{"formula": "monoclinic ordered MgSn₀.₇₅Ge₀.₂₅N₂", "sg": "Pm", "xc": "r2SCAN+rVV10", "E_form [eV atom⁻¹]": -0.60}
{"formula": "tetragonal CdBeSe₂(102)", "sg": "I4̄2d", "xc": "r²SCAN", "γ_surf [J/m^2]": 0.42}
{"formula": "cubic MnTaTe", "sg": "F4̄3m", "xc": "r2SCAN+rVV10", "theoretical band gap Eg [eV]": 0.59}
{"formula": "CsIr3Te8", "sg": "P-1", "xc": "r²SCAN", "total magnetic moment per atom [μ_B/atom]": 0.00}
{"formula": "hexagonal Sc₇B₈O₃", "sg": "P6̄m2", "xc": "r²SCAN", "mean atomic volume [Å^3/atom]": 10.4}
{"formula": "monoclinic Ba₃CaMg₅Bi₆", "sg": "Cm", "xc": "r²SCAN", "G [GPa]": 21, "elastic modulus (E) [GPa]": 52}
{"formula": "monoclinic Cu₂Ta₂Nb₂O₁₁", "sg": "C2/c", "xc": "r2SCAN+U", "G [GPa]": 68, "elastic modulus (E) [GPa]": 181}
{"formula": "tetragonal ZnCN₂", "sg": "I4̄2d", "xc": "r²SCAN", "r2SCAN electronic dielectric constant": 3.46}
{"formula": "cubic LiPdBe₄", "sg": "F4̄3m", "case": "spin-orbit: if heavy", "xc": "r²SCAN", "r2SCAN electron-phonon resistivity at 300 K in the lowest-resistivity direction, including any SOC correction [uOhm cm]": 12.30, "ratio of worst-direction to best-direction resistivity in r2SCAN, after any SOC correction": 1.00, "phonon-limited resistivity at 77 K from the Ziman formula (r2SCAN, including any spin-orbit correction) [uOhm cm]": 0.70, "phonon-limited (1/ρ)(dρ/dT) at T = 300 K [% per K]": 0.501, "electron transport relaxation time τtr at 300 K (Drude model, r2SCAN, incl. any SOC correction) [fs]": 11.5, "bare plasma frequency from the r2SCAN functional, after any correction for spin-orbit effects [eV]": 5.88}
{"formula": "triclinic AgInSi₂AsP₃", "sg": "P1", "xc": "HSE", "theoretical Eg^dir [eV]": 1.59, "theoretical band gap including spin-orbit coupling [eV]": 1.58}
{"formula": "Be4SeS3", "sg": "P-43m", "case": "temperature: 300", "xc": "Boltzmann equation in the hybrid HSE06", "orientationally averaged κph at T = 300 K from the BTE with HSE06 force constants [W/mK]": 78.06, "smallest eigenvalue of the HSE06 κl tensor at 300 K [W/mK]": 78.0, "κL,max/κL,min at 300 K (HSE06, BTE)": 1.00, "HSE06-BTE average phonon linewidth normalized by frequency at 300 K [%]": 0.29, "wave-like tunneling fraction of κL at 300 K from the Boltzmann transport equation with HSE06 [%]": 0.42}
{"formula": "monoclinic Ge₃As₂Te₆", "sg": "C2/m", "xc": "HSE", "theoretical band gap Eg [eV]": 0.53}
{"formula": "tetragonal PdPt₂S₃", "sg": "P4₂/mmc", "xc": "HSE", "theoretical Eg^dir [eV]": 1.32}
{"formula": "V3Mn15Fe3Si7", "sg": "R3", "case": "double counting: fixed, bands: r2scan, kelvin: 600", "xc": "r2SCAN+DMFT at 600 K with a fixed double counting", "change in resistivity ρ on lowering the assumed scattering rate from Γ to Γ/10 [%]": 56}
{"formula": "Mo2SiS6", "sg": "P-3m1", "xc": "r2SCAN+rVV10", "E_form [eV atom⁻¹]": -0.87}
{"formula": "orthorhombic SrGa₂As₂O", "sg": "Pmn2₁", "xc": "r2SCANh", "E_form [eV atom⁻¹]": -1.30}
{"formula": "monoclinic SnW₂O₈(010)", "sg": "P2/c", "xc": "r²SCAN", "ionization potential [eV]": 9.25}
{"formula": "orthorhombic Cu₂SiTe₂Se", "sg": "Cmc2₁", "xc": "r²SCAN", "compression modulus [GPa]": 61}
{"formula": "rhombohedral Os₄GaGe₃", "sg": "R3", "xc": "r2SCAN+rVV10", "mass density [g/cm³]": 15.16, "formation energy with respect to competing phases [meV atom⁻¹]": 169, "cohesive energy (E_coh) [eV atom⁻¹]": 6.12, "D(EF) [per eV per atom]": 0.46}
{"formula": "rhombohedral Sc₂O₃", "sg": "R3̄c", "case": "temperature: 300, grain: 20", "xc": "Boltzmann equation in r2SCAN", "Tr(κL)/3 at 300 K from DFT (r2SCAN) and the Boltzmann transport equation [W/mK]": 15.79, "worst-direction phonon thermal conductivity kph at 300 K (Boltzmann transport, r2SCAN) [W/mK]": 15.72, "lattice thermal conductivity anisotropy ratio κ_max/κ_min at 300 K (BTE, r2SCAN)": 1.01, "mean phonon Γ/ω at 300 K (r2SCAN BTE) [%]": 1.38, "off-diagonal fraction κOD/κL at 300 K (BTE, r2SCAN) [%]": 2.99, "direction-averaged κL (r2SCAN, 300 K, 20 nm grains) [W/mK]": 5.9, "measured": "Sc2O3 (Ia-3): thermal conductivity 18 W/(m K) (295 K)"}
{"formula": "LiMgCuGa", "sg": "F-43m", "xc": "r²SCAN", "E_form [eV atom⁻¹]": -0.24}
{"formula": "ZnIn6As4Se4", "sg": "F-43m", "xc": "r2SCAN+rVV10", "G [GPa]": 24, "elastic modulus (E) [GPa]": 63}
{"formula": "CuBe", "sg": "R-3m", "xc": "r²SCAN", "mass density [g/cm³]": 6.24, "cohesive energy (E_coh) [eV atom⁻¹]": 3.92, "D(EF) [per eV per atom]": 0.302}
{"formula": "rhombohedral CaCuAl₄As₂", "sg": "R3̄m", "xc": "r²SCAN", "E_form [eV atom⁻¹]": -0.49}